Simulation summary

Compound	Space group	System	Functional	Result	experimental value
cubic Au<sub>3</sub>Pb	Pm-3m	-	PET-OMAD-S (machine-learned potential)	volume 19.6 Å³/atom	-
tetragonal C<sub>2</sub>NbSi	P-4m2	-	AM05	density of states within about 0.2 eV of the Fermi level 0.654 states/eV per atom; mean Fermi velocity 3.407 10⁵ m/s	-
cubic NbRuTaW	F-43m	-	AM05	density of states within about 0.2 eV of the Fermi level 0.508 states/eV per atom; mean Fermi velocity 3.340 10⁵ m/s	-
body-centered cubic Mo	-	-	PBE	volume 15.8 Å³/atom	volume = 15.57 Å³/atom (diffraction)
tetragonal As<sub>2</sub>Cd	I4<sub>1</sub>22	-	PBE	theoretical band gap 0.30 eV	band gap = 1.0 eV (approximate value, crystalline)
NbCu	I41/amd	-	PBEsol	density of states within about 0.2 eV of the Fermi level 1.096 states/eV per atom; mean Fermi velocity 2.859 10⁵ m/s; Drude plasma energy (mean over directions) 4.897 eV; Drude plasma energy (in the basal plane) 4.117 eV; Drude plasma energy (along c) 6.168 eV; resistivity times mean free path, ρλ (mean over directions) 8.045 10⁻¹⁶ Ω m²	-
cubic BAs	F-43m	at 6 GPa	PBEsol	mean lattice thermal conductivity at 300 K 1217 W/(m K); mean lattice thermal conductivity at 300 K with a single isotope of each element 1388 W/(m K)	BAs (zincblende, F-43m) at ambient pressure: thermal conductivity = 1300 W/(m K) (single crystal, 298 K)
IrO2	P42/mnm	-	vdW-DF-C09	volume 10.6 Å³/atom	volume = 10.68 Å³/atom (diffraction)